Calculated properties

crystal  symmetry  case  functional  result  experiment
rhombohedral NbHfB2  No. 166  -  GGA-PBEsol  mass density 9.523 g/cm3; nearest-neighbor distance averaged over all atoms 2.318 Å; lattice parameter along the a axis 3.298 Å; unit-cell parameter c 16.28 Å; average B-site bond length (6 nearest neighbors) 2.338 Å  -
tetragonal Zn2BaSi2  No. 139  -  GGA-PBEsol  mass density 5.453 g/cm3; nearest-neighbor distance averaged over all atoms 2.665 Å; lattice parameter along the a axis 4.441 Å; unit-cell parameter c 10.01 Å; average Zn-site bond length (4 nearest neighbors) 2.570 Å  a = 4.5, c = 10.2 Å
rhombohedral ZnTe  No. 160  -  GGA-PBEsol  mass density 5.739 g/cm3; nearest-neighbor distance averaged over all atoms 2.626 Å; lattice parameter along the a axis 4.291 Å; unit-cell parameter c 10.50 Å; shortest distance between zinc and a neighbouring atom 2.626 Å  ZnTe (zincblende, F-43m): density 5.636 g/cm³
cubic PtLi2Cl6  No. 225  -  r²SCAN  mass density 3.273 g/cm3; nearest-neighbor distance averaged over all atoms 2.547 Å; lattice parameter along the a axis 9.494 Å; average Li-site bond length (12 nearest neighbors) 3.357 Å  -
Nb2HfCN2  I4/mmm  -  GGA-PBEsol  mass density 10.18 g/cm3; nearest-neighbor distance averaged over all atoms 2.209 Å; lattice parameter along the a axis 3.152 Å; unit-cell parameter c 13.28 Å; average Nb-site bond length (6 nearest neighbors) 2.224 Å  -
fluorite-type Al2Pt  No. 225  ε_biax = +4.5% in the (110) plane  GGA-PBEsol  mass density 7.902 g/cm3; nearest-neighbor distance averaged over all atoms 2.554 Å; minimum first-shell coordination distance d_min of Pt 2.554 Å; longest Pt–X distance (X = first-shell neighbor) 2.607 Å; εzz (z normal to the (110) plane) -6.510 %  unstrained Al2Pt (Fm-3m): density 7.963 g/cm³ (X-ray)
cubic Ru4Ti3Sc  No. 229  -  GGA-PBEsol  mass density 8.481 g/cm3; nearest-neighbor distance averaged over all atoms 2.661 Å; lattice parameter along the a axis 6.146 Å; mean nearest-neighbour (NN) distance of scandium for a coordination number of 8 2.661 Å; mean nearest-neighbour (NN) distance of titanium for a coordination number of 8 2.661 Å  -
tetragonal AlAgRuTa  No. 119  -  GGA-PBEsol  mass density 11.19 g/cm3; nearest-neighbor distance averaged over all atoms 2.687 Å; lattice parameter along the a axis 3.800 Å; unit-cell parameter c 8.568 Å; average Ta-site bond length (12 nearest neighbors) 2.805 Å  -
ZrPtGe  F-43m  -2% uniaxial strain along [110]  GGA-PBEsol  mass density 10.41 g/cm3; nearest-neighbor distance averaged over all atoms 2.637 Å; minimum first-shell coordination distance d_min of Ge 2.634 Å; longest Ge–X distance (X = first-shell neighbor) 2.665 Å; ⟨ε⊥⟩ 0.659 %  -
trigonal CaSi2Ge2  No. 164  -  GGA-PBEsol  mass density 3.873 g/cm3; nearest-neighbor distance averaged over all atoms 2.580 Å; lattice parameter along the a axis 4.325 Å; unit-cell parameter c 6.393 Å; average Si-site bond length (4 nearest neighbors) 2.519 Å  -
half-Heusler NiScSb  No. 216  +2.4% [001] uniaxial strain  GGA-PBEsol  mass density 6.720 g/cm3; nearest-neighbor distance averaged over all atoms 2.626 Å; minimum first-shell coordination distance d_min of Sb 2.626 Å; longest Sb–X distance (X = first-shell neighbor) 2.626 Å; ⟨ε⊥⟩ -0.525 %  -
cubic ZnLa  No. 221  -  GGA-PBEsol  mass density 6.763 g/cm3; nearest-neighbor distance averaged over all atoms 3.194 Å; lattice parameter along the a axis 3.688 Å; average La-site bond length (8 nearest neighbors) 3.194 Å  a = 3.76 Å (diffraction)
β-Li3Sb  -  -0.8% [110] uniaxial strain  GGA-PBEsol  mass density 3.487 g/cm3; nearest-neighbor distance averaged over all atoms 2.800 Å; minimum first-shell coordination distance d_min of Sb 2.799 Å; longest Sb–X distance (X = first-shell neighbor) 2.809 Å; ⟨ε⊥⟩ 0.157 %  unstrained Li3Sb (β, Fm-3m): density 3.29 g/cm³
hexagonal BaAuAs  No. 187  -  GGA-PBEsol  mass density 8.526 g/cm3; nearest-neighbor distance averaged over all atoms 2.882 Å; lattice parameter along the a axis 4.497 Å; unit-cell parameter c 4.552 Å; average Au-site bond length (3 nearest neighbors) 2.596 Å  -
tetragonal AgLiSb2  No. 129  -  GGA-PBEsol  mass density 6.951 g/cm3; nearest-neighbor distance averaged over all atoms 2.935 Å; lattice parameter along the a axis 4.348 Å; unit-cell parameter c 9.058 Å; average Li-site bond length (12 nearest neighbors) 3.122 Å  -
cubic OsRu3Si4  No. 229  -  GGA-PBEsol  mass density 10.12 g/cm3; nearest-neighbor distance averaged over all atoms 2.527 Å; lattice parameter along the a axis 5.837 Å; mean nearest-neighbour (NN) distance of osmium for a coordination number of 8 2.527 Å; mean nearest-neighbour (NN) distance of ruthenium for a coordination number of 8 2.527 Å  -
cubic In2Au  No. 225  ε_biax = -3% in the (001) plane  GGA-PBEsol  mass density 10.39 g/cm3; nearest-neighbor distance averaged over all atoms 2.811 Å; minimum first-shell coordination distance d_min of Au 2.811 Å; longest Au–X distance (X = first-shell neighbor) 2.811 Å; εzz (z normal to the (001) plane) 3.893 %  unstrained In2Au (Fm-3m): density 10.3 g/cm³
cubic BAs  F-43m  +2.25% biaxial strain in the (001) plane  GGA-PBEsol  mass density 5.082 g/cm3; nearest-neighbor distance averaged over all atoms 2.088 Å; minimum first-shell coordination distance d_min of B 2.088 Å; longest B–X distance (X = first-shell neighbor) 2.088 Å; εzz (z normal to the (001) plane) -1.168 %  unstrained BAs (F-43m): density 5.22 g/cm³
antifluorite K2O  No. 225  -  GGA-PBEsol  mass density 2.447 g/cm3; nearest-neighbor distance averaged over all atoms 2.748 Å; lattice parameter along the a axis 6.347 Å; average K-site bond length (4 nearest neighbors) 2.748 Å  density 2.32 g/cm³ (cubic, 293 K, listed as specific gravity), a = 6.44 Å (fluorite, X-ray diffraction)
rhombohedral CdCSe3  No. 167  -  r²SCAN  mass density 5.084 g/cm3; nearest-neighbor distance averaged over all atoms 2.046 Å; lattice parameter along the a axis 6.359 Å; unit-cell parameter c 20.22 Å; avg. 1NN shell distance (Se site) 1.852 Å  -
rhombohedral LuY2B6  No. 166  -  GGA-PBEsol  mass density 6.682 g/cm3; nearest-neighbor distance averaged over all atoms 2.125 Å; lattice parameter along the a axis 5.640 Å; unit-cell parameter c 11.30 Å; mean nearest-neighbour (NN) distance of yttrium for a coordination number of 12 2.664 Å; mean nearest-neighbour (NN) distance of lutetium for a coordination number of 12 2.657 Å  -
hexagonal WTiC2  No. 187  -  GGA-PBEsol  mass density 10.25 g/cm3; nearest-neighbor distance averaged over all atoms 2.164 Å; lattice parameter along the a axis 2.938 Å; unit-cell parameter c 11.09 Å; average Ti-site bond length (6 nearest neighbors) 2.200 Å  -
NiAs-type MgSe  P63/mmc  -  GGA-PBEsol  mass density 4.222 g/cm3; nearest-neighbor distance averaged over all atoms 2.729 Å; lattice parameter along the a axis 3.831 Å; unit-cell parameter c 6.392 Å; shortest distance between magnesium and a neighbouring atom 2.729 Å  MgSe (rock salt, Fm-3m): density 4.21 g/cm³
hexagonal TaC2  No. 191  -  r²SCAN  mass density 12.42 g/cm3; nearest-neighbor distance averaged over all atoms 2.047 Å; lattice parameter along the a axis 3.237 Å; unit-cell parameter c 3.020 Å; average C-site bond length (3 nearest neighbors) 1.869 Å  -
AlSb  F-43m  -1.5% uniaxial strain along [110]  GGA-PBEsol  mass density 4.268 g/cm3; nearest-neighbor distance averaged over all atoms 2.654 Å; minimum first-shell coordination distance d_min of Al 2.654 Å; longest Al–X distance (X = first-shell neighbor) 2.664 Å; ⟨ε⊥⟩ 0.387 %  unstrained AlSb (F-43m): density 4.26 g/cm³ (300 K)
trigonal Al3Rh2Ru  No. 164  -  GGA-PBEsol  mass density 8.202 g/cm3; nearest-neighbor distance averaged over all atoms 2.567 Å; lattice parameter along the a axis 4.200 Å; unit-cell parameter c 5.141 Å; mean nearest-neighbour (NN) distance of ruthenium for a coordination number of 8 2.567 Å; mean nearest-neighbour (NN) distance of rhodium for a coordination number of 8 2.573 Å  -
hexagonal NbP2  No. 191  -  r²SCAN  mass density 5.803 g/cm3; nearest-neighbor distance averaged over all atoms 2.535 Å; lattice parameter along the a axis 4.145 Å; unit-cell parameter c 2.979 Å; average P-site bond length (3 nearest neighbors) 2.393 Å  NbP2 (C2/m): density 5.392 g/cm³ (X-ray)
trigonal ordered Sn0.5Ge0.5  No. 164  -  r²SCAN  mass density 5.476 g/cm3; nearest-neighbor distance averaged over all atoms 2.626 Å; lattice parameter along the a axis 4.312 Å; unit-cell parameter c 7.208 Å; average Sn-site bond length (4 nearest neighbors) 2.726 Å  -
zinc-blende GaP  F-43m  +0.75% biaxial strain in the (001) plane  GGA-PBEsol  mass density 4.123 g/cm3; nearest-neighbor distance averaged over all atoms 2.362 Å; minimum first-shell coordination distance d_min of P 2.362 Å; longest P–X distance (X = first-shell neighbor) 2.362 Å; εzz (z normal to the (001) plane) -0.673 %  unstrained GaP (F-43m): density 4.13 g/cm³ (theoretical density)
tetragonal Ti2MoHfN4  No. 99  -  r²SCAN  mass density 8.637 g/cm3; nearest-neighbor distance averaged over all atoms 2.105 Å; lattice parameter along the a axis 3.074 Å; unit-cell parameter c 8.672 Å; average Mo-site bond length (6 nearest neighbors) 2.190 Å  -
cubic GeC7  No. 215  -  GGA-PBEsol  mass density 4.593 g/cm3; nearest-neighbor distance averaged over all atoms 1.644 Å; lattice parameter along the a axis 3.841 Å; mean nearest-neighbour (NN) distance of germanium for a coordination number of 4 1.807 Å; mean nearest-neighbour (NN) distance of carbon for a coordination number of 4 1.647 Å  -
tetragonal B3As2Sb  No. 119  -  GGA-PBEsol  mass density 5.605 g/cm3; nearest-neighbor distance averaged over all atoms 2.115 Å; lattice parameter along the a axis 3.485 Å; unit-cell parameter c 14.83 Å; average B-site bond length (4 nearest neighbors) 2.138 Å  -